Computed values

## hcp elemental ruthenium
M06-SX results
calculated band gap: 0.00 eV
expt.: band gap 0 eV (a metal, no gap)

## BaCa₃Te₄ (barium calcium telluride) in P4/mmm
PBEsol results
formation energy: -1.64 eV per atom

## SnCaCu₂SSe₃ in Cm
r2SCAN results
formation energy: -0.78 eV per atom

## YCuMnGe₂ (yttrium copper manganese germanide) in I-4m2
PBEsol results
bulk modulus: 109 GPa

## MnInSi (manganese indium silicide) in Pmmm
HSE06 results
calculated band gap: 0.00 eV

## V₃B₂ (vanadium boride) in P4/mbm
r2SCAN results
formation energy: -0.80 eV per atom
expt.: formation enthalpy -303.76 kJ/mol, or -0.62965 eV/atom (298 K)

## K₅AuI₄ (potassium gold iodide) in C2/m
PET-OMAD-S (machine-learned potential) results
shear modulus (Hill average): 5.49 GPa
Young's modulus (Hill average): 14.38 GPa
Poisson's ratio (Hill average): 0.310
longitudinal speed of sound in a polycrystal: 2.358 km/s
transverse speed of sound in a polycrystal: 1.237 km/s
elastic Debye temperature: 118.8 K

## Rb₂LiYCl₆ (rubidium lithium yttrium chloride) in Fm-3m
HSE06 results
volume: 28.1 Å³ per atom

## Al₂CdSeTe₃ in P1
HISS+SOC results
volume: 30.9 Å³ per atom

## MnRh2Al3 in P4/mmm, +1.5% biaxial strain in the (001) plane
revTPSS results
calculated band gap: 0.00 eV

## InAgCsFrCl₆ in F-43m
r²SCAN+D3(BJ) results
volume: 28.8 Å³ per atom

## Al₃PAs₂ in I-4m2
GFN1-xTB (tight binding) results
shear modulus (Hill average): 31.25 GPa
Young's modulus (Hill average): 81.33 GPa
elastic constant C11: 118.0 GPa
elastic constant C12: 32.13 GPa
elastic constant C13: 54.63 GPa
elastic constant C33: 95.26 GPa

## SbAlSe₃ in R3m
r²SCAN+rVV10 results
formation energy: -0.58 eV per atom

## intermetallic Ti₃Mo₂Ni in P4/mmm
PBEsol results
elastic constant C33: 282.8 GPa
elastic constant C44: 28.17 GPa
Poisson's ratio (Hill average): 0.398
longitudinal speed of sound in a polycrystal: 5.566 km/s
transverse speed of sound in a polycrystal: 2.288 km/s
elastic Debye temperature: 315.4 K

## Ba3Be3As2PH3 in R3
PBEsol results
static dielectric constant: 14.7

## Cd₂HgS₂Se in R3m
HSE06 results
volume: 26.8 Å³ per atom

## HfMoWC₂ (hafnium molybdenum tungsten carbide) in R3m, using the HfTiWC₂ cell parameters
r2SCAN results
calculated band gap: 0.00 eV

## RhNaSSe in R3m
r2SCAN results
volume: 19.2 Å³ per atom

## RuMnTe₄ (ruthenium manganese telluride) in P2/m
HSE06 results
density of states within about 0.2 eV of the Fermi level: 0.442 states/eV per atom
spin polarisation near the Fermi level: -11.71 %
largest spin moment on one atom: 3.993 μB

## Mg₄TeS₃ in P-43m
AM05 results
formation energy: -1.15 eV per atom

## AgCuHgGeS4 in I-4
PBEsol results
formation energy: -0.29 eV per atom

## LaMoN3 in Pmc21
SevenNet-l3i5 (machine-learned potential) results
shear modulus (Hill average): 34.99 GPa
Young's modulus (Hill average): 92.43 GPa
highest zone-centre vibration of the computed cell: 822.6 cm⁻¹
Poisson's ratio (Hill average): 0.321
longitudinal speed of sound in a polycrystal: 4.582 km/s
transverse speed of sound in a polycrystal: 2.354 km/s

## RbKAuAs (rubidium potassium gold arsenide) in P2₁/m, under biaxial strain of -0.75% in the (010) plane
PBEsol results
lowest optical phonon at the zone centre (negative if imaginary): 43.22 cm⁻¹

## La₃Zn₂Si (lanthanum zinc silicide) in Cmmm
HSE06 results
calculated band gap: 0.00 eV

## KRbSnCl₆ (potassium rubidium tin chloride) in P3m1
SOGGA results
calculated band gap: 2.55 eV

## MgSn2 in C2/m, on the lattice of InSn2
HSE06 results
density of states within about 0.2 eV of the Fermi level: 0.476 states/eV per atom
mean Fermi velocity: 10.38 10⁵ m/s

## Ag2ZnSiSe2S2 in C2
MS-PBEl results
mean electron effective mass: 0.17 electron masses

## InBi in F-43m
PBEsol results
mean lattice thermal conductivity at 300 K: 5.736 W/(m K)
mean lattice thermal conductivity at 300 K with a single isotope of each element: 5.739 W/(m K)
expt.: InBi (P4/nmm): thermal conductivity 0.011 W/(cm K)

## intermetallic TaNbAu₈ in Cmmm
r²SCAN+SOC results
density of states within about 0.2 eV of the Fermi level: 0.433 states/eV per atom

## intermetallic Ta₃WMo₂ in P4/mmm
PBEsol results
elastic constant C33: 397.8 GPa
elastic constant C44: 67.53 GPa
Poisson's ratio (Hill average): 0.351
longitudinal speed of sound in a polycrystal: 4.840 km/s
transverse speed of sound in a polycrystal: 2.321 km/s
elastic Debye temperature: 306.0 K

## NbRu5 in P-62m
r2SCAN results
resistivity times mean free path, ρλ (along c): 6.115 10⁻¹⁶ Ω m²

## Sc₃S₂ (scandium sulfide) in R-3m, under uniaxial strain of +1.2% in the [0001] direction
LAK results
density of states within about 0.2 eV of the Fermi level: 0.777 states/eV per atom